Task: estimate the DFT-r2SCAN result for ScMnAu2 (space group P4/mmm) (remark: not the ground state).
Answer: net magnetic moment 1.05 μB/atom

Task: estimate the HSE06+D3(BJ) result for HfZrVTe6 (space group Cm) (alternating spin-up and spin-down (010) planes).
Answer: net magnetic moment 0.00 μB/atom

Q: What does DFT-PBEsol give for SrLaFeSnO6 (space group Pc) (remark: not the ground state)?
A: The net magnetic moment is 0.50 μB/atom.

Task: estimate the DFT-PBEsol result for Sc2FeVO6 (space group R3) (remark: doubtful).
Answer: net magnetic moment 0.30 μB/atom

Q: What does HSE12s give for FePt3 (space group I4/mmm)?
A: The net magnetic moment is 1.25 μB/atom.
Experiment gives Fe0.25Pt0.75 (alloy, Fm-3m) a saturation moment per atom of 0.94 μB (4.2 K, magnetization).

Task: estimate the DFT-PBEsol result for Mn2PtPdNi2 (space group P4/mmm).
Answer: net magnetic moment 1.52 μB/atom

Task: estimate the DFT-PBEsol result for CrFe3 (space group P6_3/mmc).
Answer: net magnetic moment 0.22 μB/atom

Q: What does DFT-HSE06 give for CdVF6 (space group Fm-3m) (ferromagnetic order)?
A: The net magnetic moment is 0.12 μB/atom.

Q: What does DFT-HSE06 give for MgCr3VSe8 (space group R3m) (on the lattice of MgCr3VS8)?
A: The net magnetic moment is 0.69 μB/atom.

Q: What does r²SCAN+rVV10 give for TaCo3 (space group Pmmn)?
A: The net magnetic moment is 0.82 μB/atom.

Q: What does DFT-PBEsol give for Y3CoZn2 (space group P4/mmm) (at 1 GPa)?
A: The net magnetic moment is 0.06 μB/atom.

Q: What does DFT-PBEsol give for Sr3RuFe2O9 (space group P-3m1) (+0.5% biaxial strain in the (11-20) plane)?
A: The net magnetic moment is 0.65 μB/atom.

Task: estimate the DFT-r2SCAN result for MnCu2Sn (space group I4/mmm) (remark: not the ground state).
Answer: net magnetic moment 0.00 μB/atom
When MnCu2Sn (L21, Fm-3m) is measured, the saturation moment per atom is 1.03 μB (spontaneous magnetisation at 4.2 or 5 K).

Task: estimate the DFT-HSE06 result for Ca3FeRuO8 (space group R3m).
Answer: net magnetic moment 0.46 μB/atom

Q: What does DFT-r2SCAN give for Pt4PdFe7 (space group P-1)?
A: The net magnetic moment is 1.90 μB/atom.

Q: What does DFT-PBEsol give for Ni7Sn (space group P-6m2)?
A: The net magnetic moment is 0.28 μB/atom.

Q: What does DFT-r2SCAN give for Cs2RuI6 (space group Fm-3m) (at the lattice parameters of Rb2RuI6)?
A: The net magnetic moment is 0.22 μB/atom.

Q: What does r²SCAN+rVV10 give for MoRhNi2 (space group P4/mmm)?
A: The net magnetic moment is 0.26 μB/atom.

Q: What does DFT-PBEsol give for UFeSn (space group P-62m) (remark: doubtful)?
A: The net magnetic moment is 0.37 μB/atom.

Q: What does optPBE-vdW give for Nb2CoIrNi8 (space group P-4m2) (+1.6% [100] uniaxial strain, lateral dimensions fixed)?
A: The net magnetic moment is 0.24 μB/atom.

Task: estimate the MS-B86bl result for Co4RuNi (space group P-6m2).
Answer: net magnetic moment 1.20 μB/atom

Q: What does DFT-HSE06 give for Co2Fe5Pd3 (space group P2/m)?
A: The net magnetic moment is 2.16 μB/atom.

Task: estimate the DFT-PBEsol result for PtPdNi2 (space group R-3m) (ferromagnetic order).
Answer: net magnetic moment 0.41 μB/atom

Task: estimate the revM06 result for BaLa2FeS5 (space group I4/mcm) (spins alternating (101) planes).
Answer: net magnetic moment 0.00 μB/atom

Task: estimate the LDA+U result for Sc2MnTeO8 (space group Cmmm) (ferromagnetic order).
Answer: net magnetic moment 0.25 μB/atom

Task: estimate the r²SCAN+rVV10 result for BaSrLa2CoTe2O12 (space group R3).
Answer: net magnetic moment 0.16 μB/atom

Task: estimate the HLE17 result for V2AgO6 (space group P-1) (at 8 GPa).
Answer: net magnetic moment 0.02 μB/atom

Q: What does DFT (LDA) give for CaCrH6 (space group R-3)?
A: The net magnetic moment is 0.32 μB/atom.

Q: What does v2-sregTM give for VSe (space group P6_3/mmc) (biaxial ε_∥ = -2.4%, (10-10) plane) (remark: not the ground state)?
A: The net magnetic moment is 1.32 μB/atom.

Task: estimate the optB88-vdW result for UAu2Si2 (space group I4/mmm).
Answer: net magnetic moment 0.00 μB/atom

Q: What does DFT-r2SCAN give for HfMn2Zn3 (space group P4/mmm)?
A: The net magnetic moment is 0.00 μB/atom.

Task: estimate the MGGAC result for Ba2LaRuO6 (space group R-3) (under uniaxial strain of +2% in the [0001] direction).
Answer: net magnetic moment 0.30 μB/atom